Mg₃ZnO₄ in No. 187, P = 3 GPa; rigid-ion Morse (force field); volume 10.9 Å³/atom
TaVGa₂ in No. 38, under biaxial strain of +0.8% in the (001) plane; rev-vdW-DF2; volume 15.6 Å³/atom
zinc-blende aluminum antimonide, -1% [110] uniaxial strain; PBEsol+D3(BJ); volume 28.6 Å³/atom [experiment: unstrained AlSb (F-43m): volume = 28.86 Å³/atom (diffraction)]
PtRhCuAl₃ in No. 139; GGA-PBEsol; volume 13.5 Å³/atom
CsRbPbZn₂S₄ in No. 8; r²SCAN; volume 27.2 Å³/atom
KTaO3 in Pm-3m, -0.75% biaxial strain in the (110) plane; GGA-PBEsol; volume 12.6 Å³/atom [experiment: unstrained KTaO3 (Pm-3m): volume = 12.69 Å³/atom (298 K, diffraction)]
Hf₂PdAl₃ in No. 166; OFR2; volume 16.6 Å³/atom
Ga₅P₄Sb in No. 119; r²SCAN; volume 21.8 Å³/atom
tetragonal silicon disulfide in No. 122; MS-PBEl; volume 23.5 Å³/atom [experiment: volume = 21.34 Å³/atom (diffraction)]
Ga₅AlP₄Sb₂ in No. 25; r²SCAN; volume 22.9 Å³/atom
CsK₂ScP₂O₈ in No. 164, -2.4% [112̄0] uniaxial strain; HSE; volume 14.8 Å³/atom [experiment: unstrained CsK2ScP2O8 (P-3m1): volume = 14.72 Å³/atom (293 K, diffraction)]
WTi₂ZrC₄ in No. 160; r²SCAN; volume 10.9 Å³/atom
CsRbBi2S4 in C2; PET-OMat-S (machine-learned potential); volume 37.7 Å³/atom
Na₃Au₂I in No. 123; SevenNet-0 (machine-learned potential); volume 26.7 Å³/atom
La2CoNiSe6 in R-3; HSE; volume 21.3 Å³/atom
tin(IV) sulfide in No. 60; MACE-MPA-0 (machine-learned potential); volume 22.9 Å³/atom
BeHg₂ZnTe₄ in No. 160; GGA-PBEsol; volume 29.6 Å³/atom
Cs₂SrMnBr₆ in No. 225; GGA-PBEsol; volume 34.8 Å³/atom
Sc₂PdAg in No. 225; LDA; volume 17.7 Å³/atom
WMoRh₂ in No. 47; GGA-PBEsol; volume 14.3 Å³/atom
GaCl₂I in No. 12, P = 1.5 GPa; LDA; volume 27.7 Å³/atom
Ba₃Al₂ in No. 164; WC; volume 39.3 Å³/atom
Cd3HgTe4 in R3m, at 0.5 GPa; HSE12; volume 34.7 Å³/atom
LaYCN₂O₂ in No. 156, P = 15 GPa; r²SCAN; volume 13.8 Å³/atom